With DFT (r2SCAN), we obtain for CaN2 (space group C2/c) a bulk modulus of 77 GPa. Experimentally, CaN2 (I4/mmm) has a bulk modulus of 89 GPa (298 K, synchrotron powder XRD in a diamond-anvil cell).
With DFT (r2SCAN), we obtain for NbFe4Pd (space group F-43m) a bulk modulus of 183 GPa.
With DFT (r2SCAN), we obtain for hexagonal intermetallic PrGa2 (space group P6/mmm, No. 191) a bulk modulus of 76 GPa.
With DFT (r2SCAN), we obtain for tetragonal intermetallic Ca4MgPd5 (space group P4/mmm, No. 123) a bulk modulus of 66 GPa.
With r2SCAN+rVV10, we obtain for monoclinic potassium barium tantalum sulfide (KBaTaS4) (space group P21/m, No. 11) a bulk modulus of 20 GPa.
Calculations on tetragonal intermetallic MgPd4Au3 (space group I4/mmm, No. 139) with DFT (r2SCAN) yield a bulk modulus of 154 GPa.
With DFT (r2SCAN), we obtain for cubic intermetallic ZrPdZnIn (space group F-43m, No. 216) a bulk modulus of 129 GPa.
With r2SCAN+rVV10, we obtain for tetragonal Sn3PSe2 (space group I4/mmm, No. 139) a bulk modulus of 57 GPa.
With DFT (r2SCAN), we obtain for tetragonal intermetallic BaSrAu2 (space group P4/mmm, No. 123) a bulk modulus of 40 GPa.
Calculations on hexagonal BaSnGe3O9 (space group P-6c2, No. 188) with DFT (r2SCAN) yield a bulk modulus of 103 GPa.
With DFT (r2SCAN), we obtain for Sc2Pd3Al9 (space group C2/c) a bulk modulus of 119 GPa.
With r2SCAN+U, we obtain for orthorhombic Mn3O2(BO3) (space group Pbam, No. 55) a bulk modulus of 162 GPa.
With DFT (r2SCAN), we obtain for cubic manganese gold sulfide (Mn5AuS8) (space group F-43m, No. 216) a bulk modulus of 77 GPa.
With DFT (r2SCAN), we obtain for monoclinic manganese zirconium sulfide (MnZr2S4) (space group Cm, No. 8) a bulk modulus of 60 GPa.
With r2SCAN+U, we obtain for Sr4Fe6O13 (space group Iba2) a bulk modulus of 126 GPa.
With r2SCAN+rVV10, we obtain for monoclinic C12H10Cl2HgN4O2 (space group P2/c, No. 13) a bulk modulus of 18 GPa.